DFT results

| Formula | Symmetry | Case | Method | Remark | Result | experimental value |
|---|---|---|---|---|---|---|
| Pd4GeSi | P-6 | neutral silicon vacancy defect (site 1 of 2), 36-site supercell | PBEsol | - | density of electronic states g(E) within roughly 0.4 eV on either side of the Fermi level 0.323 states/eV per atom | - |
| Pb2SSe | R-3m | - | LDA | doubtful: the gap is so narrow that the bands may be crossed or inverted | calculated electronic band gap 0.11 eV | PbS0.5Se0.5 (alloy, Fm-3m): band gap = 0.33 eV (300 K) |
| GaAl4Sb5 | Imm2 | - | r²SCAN | - | cell length a 4.370 Å; b-axis length 21.83 Å; c-axis length 6.169 Å; theoretical density 4.438 g/cm3; average distance from each atom to its closest neighbor 2.670 Å; avg. distance from Al to its 4 NNs 2.676 Å | - |
| Zn3Sn | Pmmn | gallium incorporated on the zinc sublattice (next to 3 Sn and 7 Zn), Ga doping level: 8.33% | PBE | - | cell length a 4.294 Å; b-axis length 5.415 Å; c-axis length 6.594 Å; average nearest-neighbor distance at the 10-coordinate dopant site 2.882 Å; change in cell volume per atom 1.202 % | - |
| CoNiCu | P3m1 | - | RPBE | - | density of electronic states g(E) within roughly 0.2 eV on either side of the Fermi level 1.040 states/eV per atom; Fermi-surface average of v_F 3.117 10⁵ m/s; spin polarization P close to the Fermi level -67.47 %; highest spin magnetic moment among all atomic sites 1.611 Bohr magnetons | - |
| HfZrS4 | P2/m | arsenic incorporated on the sulfur sublattice (next to 1 Hf and 2 Zr), at +2% equibiaxial strain parallel to the (100) plane ({0001} in the hexagonal setting), 1 of every 16 replaced | rev-vdW-DF2 | - | calculated widest band gap in the vicinity of the Fermi level 0.457 eV; calculated gap between the highest occupied and lowest unoccupied levels 0.000 eV | - |
| TaAlB4 | Pmmm | lead incorporated on the aluminum sublattice, 1 out of 4 | PBE | - | substitution energy 5.59 eV | - |
| Cd3F2Br4 | I4/mmm | - | LAK | doubtful: it includes the strain energy of another functional's geometry | formation energy -1.57 eV per atom | - |